{"formula": "Pt12Si5", "sg": "I4/m", "xc": "r2SCAN, from the optical spectrum", "Drude plasma frequency [eV]": 3.26}
{"formula": "Zr3RhO", "sg": "Cmcm", "xc": "r2SCAN+rVV10", "ρ [g/cm^3]": 7.83, "formation energy ΔE_cp relative to the most competing phases [meV per atom]": -8, "E_coh per atom [eV/atom]": 6.89, "DOS at E_F [per eV per atom]": 0.46}
{"formula": "Ba3SrNb2O9", "sg": "P6_3/m", "xc": "DD-RSH-CAM with spin-orbit coupling", "calculated lowest direct band-to-band transition energy minus band gap in DD-RSH-CAM [eV]": 0.03}
{"formula": "Sc5Te3", "sg": "P6_3/mcm", "xc": "r2SCAN meta-GGA", "magnetic moment per atom [μ_B/atom]": 0.0}
{"formula": "ZrSnO4", "sg": "P2/c", "case": "temperature: 300, grain: 20", "xc": "Boltzmann equation in r2SCAN", "lattice thermal conductivity (κ_xx + κ_yy + κ_zz)/3 at 300 K (r2SCAN, BTE) [W m-1 K-1]": 12.77, "lattice thermal conductivity along the least conductive direction at 300 K (BTE, r2SCAN) [W m-1 K-1]": 10.26, "max-to-min anisotropy ratio of the phonon thermal conductivity at 300 K from r²SCAN BTE calculations": 1.41, "average frequency-normalised phonon linewidth at 300 K (Boltzmann transport, r2SCAN) [%]": 1.33, "off-diagonal share of the lattice thermal conductivity at 300 K from r2SCAN Boltzmann transport [%]": 2.94, "average lattice thermal conductivity at 300 K for a grain size of 20 nm (r2SCAN) [W m-1 K-1]": 4.95}
{"formula": "diopside (calcium magnesium disilicate)", "sg": "C2/c", "case": "(13-1) face", "xc": "r2SCAN meta-GGA", "surface formation energy [J/m^2]": 1.2}
{"formula": "Zr6MnTe2", "sg": "P-62m", "case": "wavelength: 633, thickness: 10", "xc": "r2SCAN meta-GGA", "smallest principal value of ħω_p [eV]": 1.59, "intermediate principal plasma energy normalized to the largest": 0.43, "reflectance R at λ = 633 nm [%]": 56, "plasmonic quality factor −ε_1/ε_2 at 633 nm": 0.00, "CIELAB L*": 79, "a*": 0.00}
{"formula": "Sc3Sb2Se", "sg": "Immm", "xc": "r2SCAN, with independent particles", "k_film(365 nm)": 2.08, "refractive index n of the film at 365 nm": 2.65}
{"formula": "Hf2TiO6", "sg": "C2/c", "xc": "r2SCAN meta-GGA", "magnetic moment per atom [μ_B/atom]": 0.0}
{"formula": "ZnGaAsS", "sg": "R3m", "xc": "r2SCAN+rVV10", "r2SCAN phonon thermal conductivity in the a direction at 300 K from Boltzmann transport theory [W m-1 K-1]": 22.78, "κ_L along b at 300 K (r2SCAN, phonon BTE) [W m-1 K-1]": 22.78, "c-axis lattice thermal conductivity at 300 K from the Boltzmann transport equation with r2SCAN [W m-1 K-1]": 21.67, "Λ at κ_cum/κ_L = 0.5 (r2SCAN phonon BTE, 300 K) [nm]": 211.0, "direction-averaged phonon thermal conductivity of the isotopically pure crystal at 300 K from the Boltzmann transport equation with r2SCAN [W m-1 K-1]": 23.06, "4-phonon to total scattering rate ratio for heat-carrying modes (phonon BTE, r2SCAN, 300 K) [%]": 10.4}
{"formula": "rhodochrosite (manganese(II) carbonate)", "xc": "r2SCAN with independent particles and HSE06's gap", "Abbe's number": 49.6, "spread in the absorption edge across light polarizations [eV]": 0.15, "independent-particle electronic dielectric constant": 3.04, "theoretical maximum solar cell efficiency for a film 30 nm thick [%]": 0.0, "α(589 nm) [per μm]": 0.00}
{"formula": "scheelite-type hafnium germanate", "xc": "r2SCAN meta-GGA", "lattice thermal conductivity along the most conductive direction at 300 K (BTE, r2SCAN) [W m-1 K-1]": 13.83}
{"formula": "TlBi3O4Br2", "sg": "Amm2", "xc": "r2SCAN meta-GGA", "E_form [eV/atom]": -1.2}
{"formula": "body-centered cubic vanadium metal", "xc": "phonons alone in r2SCAN, at 300 K", "electron MFP at 300 K (r²SCAN, incl. SOC correction if any) [nm]": 1.5, "phonon-limited electrical resistivity at 300 K (r2SCAN, including any spin-orbit correction) [μΩ-cm]": 27.69}
{"formula": "Ca3BN3", "sg": "P4/mmm", "xc": "r2SCAN meta-GGA", "low-frequency dielectric constant": 16}
{"formula": "barium bismuth tantalate", "sg": "I4/mmm", "case": "(105) face", "xc": "r2SCAN meta-GGA", "ionization potential (IP) [eV]": 6.5}
{"formula": "Li2SnTeO6", "sg": "Pnn2", "xc": "HSEsol", "low-frequency dielectric constant": 13}
{"formula": "ScTi9N9", "sg": "P-1", "case": "(103) face", "xc": "r2SCAN meta-GGA", "surface formation energy [J/m^2]": 1.6}
{"formula": "InGa3Se4", "sg": "P6_3mc", "xc": "strained cells' stresses (r2SCAN)", "longitudinal modulus used as AMSET input [GPa]": 40}
{"formula": "MgCd3Te4", "sg": "Amm2", "xc": "r2SCAN+rVV10", "volume [Å³/atom]": 34}
{"formula": "Sr2Au3Zn2", "sg": "Cmcm", "xc": "r2SCAN, with independent particles", "k_film(365 nm)": 2.12, "refractive index n of the film at 365 nm": 1.45}
{"formula": "Ag4Ga", "sg": "P2_1/m", "case": "spin-orbit: if heavy", "xc": "anisotropic Eliashberg theory in r2SCAN", "anisotropic Migdal–Eliashberg critical temperature T_c (r²SCAN, SOC-corrected where applicable) [K]": 0.1}
{"formula": "chalcopyrite zinc tin diphosphide", "sg": "I-42d", "xc": "G0W0 with spin-orbit coupling", "calculated band-gap energy [eV]": 1.6, "measured": "band gap 1.45 eV (chalcopyrite)"}
{"formula": "Cs2Zn3F8", "sg": "Cmmm", "xc": "HSE06 hybrid DFT", "calculated band-gap energy [eV]": 6.0}
{"formula": "BaY2Te4", "sg": "Pnma", "xc": "HSE06 hybrid DFT", "calculated E_g (direct) [eV]": 1.44, "bandgap calculated with spin–orbit coupling (SOC) [eV]": 1.21, "ρ [g/cm^3]": 5.49, "formation energy ΔE_cp relative to the most competing phases [meV per atom]": -31}
{"formula": "rhombohedral lead niobate", "sg": "R3m", "xc": "HSE06 hybrid DFT", "calculated band-gap energy [eV]": 4.0}
{"formula": "tungsten disulphide", "sg": "P6_3/mmc", "xc": "DD-RSH-CAM with spin-orbit coupling", "calculated band-gap energy [eV]": 1.2, "measured": "band gap 1.4 eV (indirect, bulk)"}
{"formula": "NaAuP", "sg": "Cmce", "xc": "r2SCAN+rVV10", "volume [Å³/atom]": 21}
{"formula": "Dy6IrO12", "sg": "R-3", "xc": "r2SCAN meta-GGA", "ρ [g/cm^3]": 8.84, "formation energy ΔE_cp relative to the most competing phases [meV per atom]": -27}
{"formula": "awaruite (FeNi3)", "xc": "r2SCAN meta-GGA", "calculated band-gap energy [eV]": 0.0}
{"formula": "InSiO3", "sg": "P-31m", "xc": "a fit to the RPA's screening (on r2SCAN's bands)", "screening parameter [Å⁻¹]": 1.36}
{"formula": "Ce2Sb", "sg": "I4/mmm", "xc": "r2SCAN meta-GGA", "volume [Å³/atom]": 31, "measured": "volume 30.65 Å³/atom (293 K, diffraction)"}